DFT results

orthorhombic Ba$_3$GeS$_5$ (Pnma, No. 62)
functional: r²SCAN+rVV10
volume: 27.4 A^3/atom
expt.: volume = 27.49 Å³/atom (296 K, diffraction)